DFT results

Formula	Space group	Case	Theory	Remark	Result	experiment
Mg6SeSTe4	Cm, No. 8	-	rMS-RPBEl	-	formation enthalpy -1.05 eV per atom	-
La2Ni2Ga	P4/mbm	-	PET-OMat-S (machine-learned potential)	-	formation enthalpy -0.45 eV per atom	-
ordered In0.6Al0.4P	C2, No. 5	-	HSE06	-	calculated lowest direct bandgap 2.405 eV	In0.6Al0.4P (alloy, P63mc): band gap = 2.23 eV (nanostructure, 300 K, photoluminescence)
SnAu2(101) surface	I4/mmm, No. 139	10.2 Å thick layer	SOGGA	-	surface energy per unit area 0.91 J/m2	-
MgSc2InN	P4/mmm	neutral H interstitial, 30-atom cell, from the pure elements	r2SCAN+D3(BJ)-ATM	-	ΔEf 0.19 eV	-
Cd2MgSSe2(010) surface	Cmc21, No. 36	10.9 Å thick layer	SCAN	doubtful: it includes the strain energy of another functional's geometry	surface energy per unit area 0.43 J/m2	-
SnIn3Zn4Ba2	C222, No. 21	gallium-on-zinc substitution (site 2 of 3), on 1 of 12 sublattice sites	r2SCAN	-	lattice parameter a 6.645 angstrom; unit-cell edge length b 6.656 angstrom; lattice parameter c 11.55 angstrom; mean dopant-site bond length (CN = 4) 2.785 angstrom; atomic volume change ΔΩ/Ω0 0.078 %	-
AgAuHf(100) surface	P4/nmm, No. 129	10.3 Å thick layer	PBEsol	-	vacuum work function 3.91 eV	-